Calculated properties

* ZnCuIr₂ (space group P4mm), +0.75% uniaxial strain along [100]: GGA-PBEsol (remark: without LO-TO splitting) highest phonon wavenumber at q = 0 (without LO–TO splitting) 229 cm^-1
* Ga₃AlPBi₃ (space group Amm2): PET-OMat-S (machine-learned potential) (remark: without LO-TO splitting) highest phonon wavenumber at q = 0 (without LO–TO splitting) 302 cm^-1
* LiS₈ (space group P1̄), at 6 GPa: r2SCAN+D3(BJ) (remark: without LO-TO splitting) highest phonon wavenumber at q = 0 (without LO–TO splitting) 735 cm^-1
* AlCo₂Si (space group Fm3̄m), +0.8% biaxial strain in the (110) plane: GGA-PBEsol (remark: without LO-TO splitting) highest phonon wavenumber at q = 0 (without LO–TO splitting) 373 cm^-1
* Al₂CdS₄ (space group R3̄m), on the lattice of MgAl2S4: HSE06+D3(BJ) (remark: without LO-TO splitting) highest phonon wavenumber at q = 0 (without LO–TO splitting) 621 cm^-1; vs experiment: unstrained Al2CdS4 (I-4): highest zone-centre phonon 446.9 cm⁻¹ (single crystal, Raman scattering at room temperature)
* α-BaZrP2O8 (space group C2/m): r²SCAN (remark: without LO-TO splitting) highest phonon wavenumber at q = 0 (without LO–TO splitting) 1192 cm^-1
* Pb3Bi2Se6 (space group R-3m): r2SCAN+rVV10 (remark: without LO-TO splitting) highest phonon wavenumber at q = 0 (without LO–TO splitting) 171 cm^-1
* CsSbCl₆ (space group R3̄), +1.2% biaxial strain in the (0001) plane: r²SCAN (remark: without LO-TO splitting) highest phonon wavenumber at q = 0 (without LO–TO splitting) 322 cm^-1
* ZnHgCd₂Se₄ (space group Cm), +1.6% biaxial strain in the (001) plane, other dimensions held: GGA-PBEsol (remark: without LO-TO splitting) highest phonon wavenumber at q = 0 (without LO–TO splitting) 194 cm^-1
* Si2O3 (space group P21/c): GGA-PBEsol (remark: without LO-TO splitting) highest phonon wavenumber at q = 0 (without LO–TO splitting) 953 cm^-1
* orthorhombic BaSi₂ (space group Pnma), +1.6% biaxial strain in the (010) plane: GGA-PBEsol (remark: without LO-TO splitting) highest phonon wavenumber at q = 0 (without LO–TO splitting) 483 cm^-1; vs experiment: BaSi2 (orthorhombic, Pnma): highest zone-centre phonon 486 cm⁻¹ (film, Raman microscopy)
* Nb₃TaAs₂P₂ (space group Cm), -2.4% biaxial strain in the (001) plane: MACE-MPA-0 (machine-learned potential) (remark: without LO-TO splitting) highest phonon wavenumber at q = 0 (without LO–TO splitting) 346 cm^-1
* zincblende SiGe: HSE (remark: without LO-TO splitting) highest phonon wavenumber at q = 0 (without LO–TO splitting) 422 cm^-1; vs experiment: Si0.5Ge0.5 (diamond-type random alloy, Fd-3m): highest zone-centre phonon 490 cm⁻¹ (film, 300 K, Raman scattering)
* Hf₄Si₃Ge (space group Pm), on the lattice of Pt4Si3Ge: r²SCAN (remark: without LO-TO splitting) highest phonon wavenumber at q = 0 (without LO–TO splitting) 513 cm^-1
* Zn₃Pb₂Se₄Te (space group R3m): r²SCAN (remark: without LO-TO splitting) highest phonon wavenumber at q = 0 (without LO–TO splitting) 207 cm^-1
* B2 RuTi, +2.25% shear strain between [001] and [110]: r²SCAN (remark: without LO-TO splitting) highest phonon wavenumber at q = 0 (without LO–TO splitting) 234 cm^-1
* Sn₂SiGe₃ (space group Cm): DFT-LDA (remark: without LO-TO splitting) highest phonon wavenumber at q = 0 (without LO–TO splitting) 380 cm^-1
* Ga₂InP₃ (space group Cmc2₁): GGA-PBEsol (remark: without LO-TO splitting) highest phonon wavenumber at q = 0 (without LO–TO splitting) 379 cm^-1
* CoMgSb (space group F-43m): HISS (remark: without LO-TO splitting) highest phonon wavenumber at q = 0 (without LO–TO splitting) 269 cm^-1
* BiYCsH (space group P3m1): r²SCAN (remark: without LO-TO splitting) highest phonon wavenumber at q = 0 (without LO–TO splitting) 1260 cm^-1
* PbMg₂O₄ (space group Fd3̄m): SevenNet-0 (machine-learned potential) (remark: without LO-TO splitting) highest phonon wavenumber at q = 0 (without LO–TO splitting) 581 cm^-1
* RbCs₂SbF₆ (space group Fm3̄m): SOGGA (remark: without LO-TO splitting) highest phonon wavenumber at q = 0 (without LO–TO splitting) 458 cm^-1
* Ti₂Ge₅C₇ (space group R3m), on the lattice of Ti2Si5C7: HSE (remark: without LO-TO splitting) highest phonon wavenumber at q = 0 (without LO–TO splitting) 891 cm^-1
* AlZnAsO (space group Pca2₁): GGA-PBEsol (remark: without LO-TO splitting) highest phonon wavenumber at q = 0 (without LO–TO splitting) 619 cm^-1